First-principles data

When Mn₂NiCuBiSb (space group #115) (2 + 2 superlattice) is calculated with PBEsol, the theoretical electronic band gap is 0.00 eV.

When Al₆SnAu (space group #129) (2 + 2 superlattice) is calculated with rSCAN (remark: doubtful: it includes the strain energy of another functional's geometry), the formation energy per atom is 0.07 eV/atom.

When a nanosheet of ZrSeTe is calculated with PBEsol, the near-Fermi-level density of states (DOS, window half-width ≈ 0.2 eV) is 0.272 states/eV per atom.

We ran PBE on CoCuAl (space group #156) and found that its a-axis lattice constant is 2.664 Å, its length of lattice vector c is 6.093 Å, its mass per unit volume is 6.629 g cm⁻³, its mean nearest-neighbour distance is 2.498 Å and its mean bond length at the Al site for 12-fold coordination is 2.601 Å.

We ran PBE on Pb₄S₂SeTe (space group #6) (remark: doubtful: it includes the strain energy of another functional's geometry) and found that its formation energy per atom is -0.45 eV/atom.

When In₂Al₂As₃Sb (space group #5) is calculated with PBEsol, the formation energy per atom is -0.25 eV/atom.

When PdNiSiGe (space group #4) (2 + 2 superlattice) is calculated with SCAN, the near-Fermi-level density of states (DOS, window half-width ≈ 0.4 eV) is 0.313 states/eV per atom.

When IrPt (space group P-3m1) (4 + 4 superlattice) is calculated with WC, the near-Fermi-level density of states (DOS, window half-width ≈ 0.4 eV) is 1.385 states/eV per atom.

When Fe₂SbSe (space group #187) is calculated with LDA, the magnetic moment is 0.61 μB/atom.

When a sheet of Ga2SeS (two layers, turned 180°, Se over S) is calculated with LDA (remark: doubtful), the electron affinity is 4.26 eV.

We ran r2SCAN on SrCaN (space group P2/m) (1 + 1 superlattice) and found that its near-Fermi-level density of states (DOS, window half-width ≈ 0.4 eV) is 0.285 states/eV per atom.

When Ta₂CuAgS₄ (space group #156) (1 + 1 superlattice) is calculated with PBE, the mass per unit volume is 7.894 g cm⁻³, the mean nearest-neighbour distance is 2.393 Å, the a-axis lattice constant is 3.365 Å, the length of lattice vector c is 14.19 Å, the mean bond length at the Cu site for 4-fold coordination is 2.316 Å and the mean bond length at the Ag site for 4-fold coordination is 2.672 Å.

We ran rev-vdW-DF2 on NbWS₃Te (space group #156) (1 + 1 superlattice) and found that its formation energy per atom is -0.82 eV/atom.

We ran PET-OMAD-S (machine-learned potential) on Li₂AgBi (space group #216) and found that its volume per atom is 19.0 Å3/atom. Experimentally, it has a volume of 19.10 Å³/atom (diffraction).

We ran HSE06 on Ga3AlP2Sb2 (space group Cm) and found that its theoretical electronic band gap is 0.87 eV.

When a sheet of PbTl2GeTe2 is calculated with optB88-vdW, the formation energy per atom is 0.10 eV/atom.

We ran LDA on NiCuAl (space group #107) (remark: doubtful: it includes the strain energy of another functional's geometry) and found that its formation energy per atom is -0.33 eV/atom.

When MoVS₂Te₂ (space group #156) is calculated with LAK, the magnetic moment is 0.15 μB/atom.

We ran rev-vdW-DF2 on a sheet of WSe2 (two layers, turned 180°, Se over W) and found that its a-axis lattice constant is 3.300 Å, its mean nearest-neighbour distance is 2.543 Å, its out-of-plane distance between the outermost atoms is 9.952 Å and its distance between the centres of the two layers is 6.584 Å.

We ran PBEsol on wurtzite InSb (space group P63mc) and found that its volume per atom is 34.7 Å3/atom. When InSb (F-43m) is measured, the volume is 33.98 Å³/atom (diffraction).

We ran PBEsol on CoTa₂ (space group #225) and found that its formation energy per atom is 0.28 eV/atom.

We ran MACE-MPA-0 (machine-learned potential) on TaInSeS (space group #25) (3 + 3 superlattice) and found that its volume per atom is 23.1 Å3/atom.

When Mo₂SSeTe₂ (space group #156) is calculated with r2SCAN (remark: doubtful: it includes the strain energy of another functional's geometry), the formation energy per atom is -0.55 eV/atom.

When HfTiC2 (space group C2/m) is calculated with WC, the formation energy per atom is -0.98 eV/atom.

When CuAu-ordered GaAlAs₂ is calculated with GFN1-xTB (tight binding), the volume per atom is 22.8 Å3/atom.

When a nanosheet of WSSe (two layers, parallel, S over a hollow) is calculated with HSE06 (remark: doubtful), the IP is 4.68 eV.

When Li₃PSe₂S₂ (space group #111) (2 + 2 superlattice) is calculated with mBJ, the directional harmonic mean hole mass ⟨1/m_h*⟩⁻¹ is 2.069 m_e.

When a sheet of InGaS2 is calculated with r2SCAN+D3(BJ) (remark: doubtful), the IP is 6.47 eV.

We ran PBE on wurtzite ZnO (space group P63mc) and found that its m_e* is 0.13 m_e. When it is measured, the electron mass is 0.28 m_e (wurtzite, isotropic).

When CoPtPdNi (space group Pmmm) is calculated with PBEsol, the mass per unit volume is 13.63 g cm⁻³, the mean nearest-neighbour distance is 2.599 Å, the a-axis lattice constant is 3.591 Å, the b-axis lattice constant is 3.757 Å, the length of lattice vector c is 3.785 Å and the mean bond length at the Co site for 12-fold coordination is 2.625 Å.

When TiGaAl₂Sb₂As₂ (space group #115) (2 + 2 superlattice) is calculated with rVV10, the volume per atom is 27.4 Å3/atom.

We ran LDA on a nanosheet of Ge₂P₂Te (two layers, turned 180°, P over a deeper P) and found that its near-Fermi-level density of states (DOS, window half-width ≈ 0.2 eV) is 0.380 states/eV per atom.